Calculated properties

Sc2SSe2 (space group Immm) by hybrid DFT (HSE06) -> theoretical lowest direct band-gap energy E_dir 1.916 eV
stishovite (SiO2) by PBEsol+D3 -> theoretical lowest direct band-gap energy E_dir 5.528 eV [measured: optical gap 8.75 eV (single crystal, 290 K, optical absorption threshold)]
orthorhombic In2Cd2Zn3S8 (space group F222, #22) by BEEF-vdW -> theoretical lowest direct band-gap energy E_dir 1.308 eV
ZnGa2Se2 (space group R-3m) by DFT-PBEsol -> theoretical lowest direct band-gap energy E_dir 0.728 eV
tetragonal Cs2PoBrCl5 (space group I4mm, #107), +1% equibiaxial strain in (100) by hybrid DFT (HSE06) -> theoretical lowest direct band-gap energy E_dir 4.158 eV
Cs5AgCl4 (space group I4/mmm), on the lattice of Cs5AgBr4 by GW (G0W0 from r²SCAN) -> theoretical lowest direct band-gap energy E_dir 3.772 eV
cubic CdPb2TeO6 (space group Fm-3m, #225) by mBEEF -> theoretical lowest direct band-gap energy E_dir 2.251 eV
hexagonal BN by HISS -> theoretical lowest direct band-gap energy E_dir 6.745 eV [measured: BN (hexagonal (h-BN), P63/mmc): smallest direct gap 6.4 eV (film, 300 K, photocurrent spectroscopy)]
monoclinic CdSnGeZnO4 (space group Pm, #6), [010], [001] shear strain component = +4.5% by PBE0+SOC -> theoretical lowest direct band-gap energy E_dir 2.826 eV, energy relative to the unstrained structure 1.610 meV atom⁻¹, stress in shear 0.769 GPa
orthorhombic Ba5SSe4 (space group Immm, #71) by DFT (r2SCAN) -> theoretical lowest direct band-gap energy E_dir 2.470 eV
orthorhombic Mg2BeO3 (space group Imm2, #44) by HISS -> theoretical lowest direct band-gap energy E_dir 6.902 eV
monoclinic TlK2RbBr4 (space group P2/m, #10), +3.6% biaxial strain in (001), no Poisson relaxation by RS-DDH+SOC -> theoretical lowest direct band-gap energy E_dir 5.853 eV
Ag2CdGeSe2Te2 (space group C2), +1% uniaxial strain along [010] by M06-SX -> theoretical lowest direct band-gap energy E_dir 0.848 eV
cubic Ca3PBr3 (space group Pm-3m, #221), -1.5% [001] uniaxial strain, lateral dimensions fixed by HSEsol -> theoretical lowest direct band-gap energy E_dir 2.438 eV
orthorhombic TiZnO3 (space group Cmc2_1, #36) by hybrid DFT (HSE06) -> theoretical lowest direct band-gap energy E_dir 4.144 eV, hole effective mass (harmonic mean over directions) 1.665 mₑ [measured: TiZnO3 (R-3): band gap 3.06 eV]
tetragonal SnHgRb2Te4 (space group I-42m, #121) by HSE06@PBE -> theoretical lowest direct band-gap energy E_dir 1.523 eV